Simulation summary

SrGa2O4 (space group P6322) was studied in hybrid DFT (HSE06), where its calculated least direct gap equals 4.44 eV.

Pb3SnTe4 (space group R-3m) was studied in hybrid DFT (HSE06), where its calculated least direct gap equals 0.89 eV.

MgO$_{4}$SnZn (space group P4$_{1}$22) was studied in hybrid DFT (HSE06), where its calculated least direct gap equals 4.17 eV and its calculated band gap with spin-orbit coupling equals 3.99 eV.

Al$_{2}$CTe (space group I$\bar{4}$2d) was studied in hybrid DFT (HSE06), where its calculated least direct gap equals 1.40 eV and its calculated band gap with spin-orbit coupling equals 1.27 eV.

Within hybrid DFT (HSE06), Cu$_{2}$SeSnTe$_{3}$Zn (space group P1) is found to have a calculated least direct gap of 0.70 eV and a calculated band gap with spin-orbit coupling of 0.44 eV.

Within hybrid DFT (HSE06), cubic Ge$_{2}$In$_{2}$O$_{7}$ is found to have a calculated least direct gap of 3.16 eV and a calculated band gap with spin-orbit coupling of 3.14 eV. When Ge2In2O7 (C2/m) is measured, the band gap is 4.43 eV.

Within r²SCANh, pyrophanite (MnTiO3) (space group R-3) is found to have a calculated least direct gap of 3.16 eV, a density of 4.66 g/cm³ and an energy above competing phases of -33 meV/atom. Experimentally, it has a density of 4.54 g/cm³ (pyrophanite).

CaMgO$_{6}$SrW (space group Pc) was studied in hybrid DFT (HSE06), where its calculated least direct gap equals 4.79 eV.

BaSrV4N8 (space group P-31m) was studied in hybrid DFT (HSE06), where its calculated least direct gap equals 2.37 eV.

Within r²SCANh, Na$_{4}$O$_{5}$Te (space group P$\bar{1}$) is found to have a calculated least direct gap of 4.05 eV, a density of 4.14 g/cm³ and an energy above competing phases of -81 meV/atom.

Ag2InGaSe4 (space group I-4) was studied in r²SCAN+rVV10, where its calculated least direct gap equals 0.58 eV. Measurements on AgGa0.5In0.5Se2 (alloy, I-42d) find a band gap of 1.4 eV (optical transmission edge).

Li2MnSi4O10 (space group P-1) was studied in hybrid DFT (HSE06), where its calculated least direct gap equals 4.48 eV.

Within DFT (r2SCAN), AgGaSeTe (space group I2$_{1}$2$_{1}$2$_{1}$) is found to have a calculated least direct gap of 0.77 eV and a calculated band gap with spin-orbit coupling of 0.64 eV.

Within hybrid DFT (HSE06), hexagonal Si$_{2}$W is found to have a calculated least direct gap of 1.14 eV and a calculated band gap with spin-orbit coupling of 0.40 eV. In the lab, Si2W (hexagonal, P6222) shows a band gap of 0.4 eV (film, from temperature dependence of resistivity, resistivity versus temperature).

tetragonal O$_{3}$PbTi (space group P4mm) was studied in hybrid DFT (HSE06), where its calculated least direct gap equals 3.98 eV and its calculated band gap with spin-orbit coupling equals 3.04 eV.

Within hybrid DFT (HSE06), GaKSb$_{4}$ (space group Pnma) is found to have a calculated least direct gap of 0.82 eV, a calculated band gap with spin-orbit coupling of 0.72 eV, a density of 4.93 g/cm³ and an energy above competing phases of -39 meV/atom.

Within hybrid DFT (HSE06), Cr$_{3}$Mg$_{2}$S$_{8}$Sc (space group R$\bar{3}$m) is found to have a calculated least direct gap of 2.89 eV.

Within HSE06+D3, ZnC2S2O6F6 (space group R-3) is found to have a calculated least direct gap of 8.37 eV, a density of 2.71 g/cm³ and an energy above competing phases of 130 meV/atom.

CsCu$_{2}$Se$_{3}$ (space group C2/m) was studied in hybrid DFT (HSE06), where its calculated least direct gap equals 0.53 eV.

ClRe$_{3}$Se$_{4}$ (space group P$\bar{1}$) was studied in hybrid DFT (HSE06), where its calculated least direct gap equals 1.91 eV.

Within hybrid DFT (HSE06), Ga$_{2}$O$_{12}$Se$_{4}$Sr (space group P$\bar{1}$) (NSP calculation) is found to have a calculated least direct gap of 5.84 eV and a density of 4.61 g/cm³.

As$_{7}$O$_{24}$PrTi$_{6}$ (space group P1) was studied in hybrid DFT (HSE06) (remark: 4f levels left out), where its calculated least direct gap equals 3.34 eV and its calculated band gap with spin-orbit coupling equals 3.34 eV.

Within hybrid DFT (HSE06), LaSb3O9 (space group P21/m) is found to have a calculated least direct gap of 3.31 eV.

Within hybrid DFT (HSE06), BN$_{2}$Sm (space group R$\bar{3}$c) (remark: 4f levels left out) is found to have a calculated least direct gap of 3.35 eV and a calculated band gap with spin-orbit coupling of 3.29 eV.